LaYCo4P4 [C2/m], spins alternating (110) planes / DFT-PBE / atomic volume 14.5 Å3/atom
thiospinel CoNi2S4 / DFT (r2SCAN) / atomic volume 14.5 Å3/atom
monoclinic Gd2O3 [C2/m] / DFT-PBEsol / atomic volume 14.2 Å3/atom [lab value: Gd2O3 (Ia-3): volume = 15.80 Å³/atom (293 K, diffraction)]
TiGe [F-43m, #216] / MACE-MPA-0 (machine-learned potential) / atomic volume 25.8 Å3/atom
YW6P4Cl4 [P-1], -2.4% uniaxial strain along [010] / PET-MAD-S 1.6 (machine-learned potential) / atomic volume 18.7 Å3/atom
HfCl3 [P63/mcm], at 1.5 GPa / DFT (LDA) / atomic volume 21.9 Å3/atom
HfMo2TiO8 [P2/m], +1% uniaxial strain along [001] / SevenNet-l3i5 (machine-learned potential) / atomic volume 11.9 Å3/atom
RhAgCuIn [Pmmm, #47] / vdW-DF-cx / atomic volume 15.5 Å3/atom